Simulation summary

According to r2SCAN meta-GGA, ZrIrSb (F-43m) has a net magnetic moment of 0.00 μB/atom.
At the PBE0 level, CaRh2O4 (Pnma) shows a net magnetic moment of 0.00 μB/atom.
At the r2SCAN meta-GGA level, Ba3InO (Pm-3m) (remark: the magnetic order is undecided) shows a net magnetic moment of 0.00 μB/atom.
According to HSE06 hybrid DFT, CuAu-ordered AISe has a net magnetic moment of 0.00 μB/atom.
According to r2SCAN meta-GGA, Ag2 Hg1 S3 Sn1 Te1 (Cm, No. 8) has a net magnetic moment of 0.00 μB/atom.
At the r2SCAN meta-GGA level, Ni2 O5 Zn1 (C2/m, No. 12) (remark: the magnetic order is undecided) shows a net magnetic moment of 0.25 μB/atom.
According to revTPSS, Cu1 La1 Mg4 (P-62m, No. 189) has a net magnetic moment of 0.00 μB/atom.
According to HSE06+D3, Li1 P5 (Pna21, No. 33) has a net magnetic moment of 0.00 μB/atom.
According to r2SCAN+rVV10, In2TeSe4 (I4/m) has a net magnetic moment of 0.00 μB/atom.
At the r2SCAN meta-GGA level, Ge1 Ta2 (Pnma, No. 62) shows a net magnetic moment of 0.00 μB/atom.
According to r2SCAN meta-GGA, Al1 Ca2 Cu3 Ge4 (P-4m2, No. 115) has a net magnetic moment of 0.00 μB/atom.
At the r2SCAN meta-GGA level, GdBO3 (C2/c) (remark: the magnetic order is undecided) shows a net magnetic moment of 0.00 μB/atom. Experiment gives GdBO3 (C2/c) a saturation moment per atom of 1.32 μB (powder, 2 K, magnetisation saturated in 9 T).
At the r2SCAN meta-GGA level, Ni2 O9 V4 (Cc, No. 9) shows a net magnetic moment of 0.13 μB/atom.
According to r2SCAN meta-GGA, Ni3 O6 Tl1 (Cmcm, No. 63) has a net magnetic moment of 0.00 μB/atom.
According to r2SCAN meta-GGA, Zr3NiC (Cmcm) has a net magnetic moment of 0.00 μB/atom.
According to HSE06 hybrid DFT, Cd1 S4 Sc2 (Fd-3m, No. 227) has a net magnetic moment of 0.00 μB/atom.
At the r2SCAN+rVV10 level, Ba1 S1 Se2 (P-421m, No. 113) shows a net magnetic moment of 0.00 μB/atom.
At the r2SCAN meta-GGA level, Au2 Ge1 Mn1 S4 (I-4, No. 82) shows a net magnetic moment of 0.00 μB/atom.
At the r2SCAN meta-GGA level, YRh2Si (P63/mmc) shows a net magnetic moment of 0.00 μB/atom.
According to r2SCAN meta-GGA, Fe1 Re3 (P63/mmc, No. 194) has a net magnetic moment of 0.43 μB/atom.
According to r2SCANh, Mo2 O6 W1 (P21/c, No. 14) has a net magnetic moment of 0.00 μB/atom.
At the r2SCAN meta-GGA level, C3 Co1 S6 Ta6 (C2/m, No. 12) shows a net magnetic moment of 0.00 μB/atom.
At the r2SCAN meta-GGA level, Sr5V3O12Cl (P63/m) shows a net magnetic moment of 0.00 μB/atom.
At the r2SCAN meta-GGA level, Al24 O40 Zn3 (Cm, No. 8) (remark: the magnetic order is undecided) shows a net magnetic moment of 0.03 μB/atom.
At the r2SCAN meta-GGA level, Nb5 Sb4 (I4/m, No. 87) shows a net magnetic moment of 0.00 μB/atom.
According to r2SCAN+U, zinc-blende cobaltous oxide has a net magnetic moment of 0.00 μB/atom.
At the r2SCAN+rVV10 level, ZnInPSe (R3m) shows a net magnetic moment of 0.00 μB/atom.
According to r2SCAN meta-GGA, Cu4 Ge1 S4 (P21/c, No. 14) has a net magnetic moment of 0.00 μB/atom.
According to r2SCAN+rVV10, Sc1 Te3 (P21/m, No. 11) has a net magnetic moment of 0.00 μB/atom.
According to r2SCAN meta-GGA, Au2ZrAl (Fm-3m) has a net magnetic moment of 0.00 μB/atom.
At the r2SCAN+rVV10 level, MgZn2N2 (P-3m1) shows a net magnetic moment of 0.00 μB/atom.
At the r2SCAN meta-GGA level, Ca3 Hg1 (Pnma, No. 62) (remark: the magnetic order is undecided) shows a net magnetic moment of 0.01 μB/atom.